{"compound": "Fe3Mn", "space_group": "P4/mmm, tetragonal", "system": "+2% (100) biaxial strain", "method": "PET-OMat-S (machine-learned potential)", "total energy per atom referenced to zero strain [meV atom⁻¹]": 5.992, "direction-averaged in-plane stress σip (positive for tension) [GPa]": 4.256}
{"compound": "Zn4SeS3", "space_group": "P-43m", "system": "at 15 GPa", "method": "DFT-PBEsol", "remark": "without LO-TO splitting", "highest-frequency Γ mode without LO–TO splitting [cm^-1]": 389}
{"compound": "defect chalcopyrite ZnGa2Se4", "space_group": "I-4", "method": "DFT-r2SCAN", "V/N [Å3/atom]": 24.1}
{"compound": "NbO6Sr2Zr", "space_group": "P4/mmm, tetragonal", "method": "SevenNet-0 (machine-learned potential)", "formation energy [eV atom⁻¹]": -2.99}
{"compound": "ordered Si0.625Ge0.375", "space_group": "P-43m, cubic", "system": "-0.75% [110] uniaxial strain", "method": "GFN1-xTB (tight binding)", "computed direct band gap [eV]": 0.197}
{"compound": "ordered CdTe0.25S0.75", "space_group": "P-43m, cubic", "method": "DFT-r2SCAN", "V/N [Å3/atom]": 27.7}
{"compound": "ordered Hf0.5Zr0.5O2", "space_group": "Cmmm, orthorhombic", "method": "GLLB-SC", "remark": "doubtful", "conduction-band effective mass [m_0]": 1.01}
{"compound": "rock-salt NSc", "system": "+0.8% (001) biaxial strain", "method": "PET-MAD-S 1.6 (machine-learned potential)", "V/N [Å3/atom]": 11.4, "measured": "unstrained NSc (Fm-3m): volume 11.39 Å³/atom (diffraction)"}